Ag2Hg2Te3O12 (P21/c): theory against experiment

### Volume
| source | value | notes |
|---|---|---|
| HSE06 | 14.22 Å³/atom | calculated |
| r²SCAN | 13.92 Å³/atom | calculated |
| expt. | 13.68 Å³/atom | 295 K, diffraction |